HfGeO4 [Cmmm] (+3% biaxial strain in the (001) plane, other dimensions held) was studied in MACE-MPA-0 (machine-learned potential) (remark: without LO-TO splitting), where its highest optical phonon frequency at Γ equals 699 cm-1.
V4WRu [Cmmm] was studied in DFT-PBEsol (remark: without LO-TO splitting), where its highest optical phonon frequency at Γ equals 335 cm-1.
Hf8Rh2AgAu [I4/mmm] (-3% biaxial strain in the (110) plane) was studied in DFT-r2SCAN (remark: without LO-TO splitting), where its highest optical phonon frequency at Γ equals 185 cm-1.
Zr2N2Te [P63/mmc] (+1% biaxial strain in the (0001) plane) was studied in PET-MAD-S 1.6 (machine-learned potential) (remark: without LO-TO splitting), where its highest optical phonon frequency at Γ equals 618 cm-1.
Within DFT-r2SCAN, gallium monoarsenide (remark: without LO-TO splitting) is found to have a highest optical phonon frequency at Γ of 265 cm-1. Experimentally, GaAs (F-43m) has a highest zone-centre phonon of 268.2 cm⁻¹ (far-infrared ellipsometry).
Within DFT-PBEsol, SrGeV2O8 [P-3] (remark: without LO-TO splitting) is found to have a highest optical phonon frequency at Γ of 975 cm-1.
Within PET-OMAD-S (machine-learned potential), CaRuN [P42/mmc] (remark: without LO-TO splitting) is found to have a highest optical phonon frequency at Γ of 723 cm-1.
Within SevenNet-0 (machine-learned potential), AlBiO3 [C2/m] (+2% biaxial strain in the (001) plane, other dimensions held) (remark: without LO-TO splitting) is found to have a highest optical phonon frequency at Γ of 592 cm-1.
Within DFT-PBEsol, CaZnCuGe2 [I-4m2] (remark: without LO-TO splitting) is found to have a highest optical phonon frequency at Γ of 257 cm-1.
Within DFT-PBEsol, Sc6AsPS4 [C2/m] (remark: without LO-TO splitting) is found to have a highest optical phonon frequency at Γ of 343 cm-1.
Within CHGNet 0.3.0+D3(BJ) (machine-learned potential), γ-caesium lead triiodide [Pnma] (-2.4% uniaxial strain along [100], other dimensions held) (remark: without LO-TO splitting) is found to have a highest optical phonon frequency at Γ of 94 cm-1.
Within rev-vdW-DF2, Sr2CaGaN3 [P4/mmm] (+5.4% shear strain between [110] and [001]) (remark: without LO-TO splitting) is found to have a highest optical phonon frequency at Γ of 780 cm-1.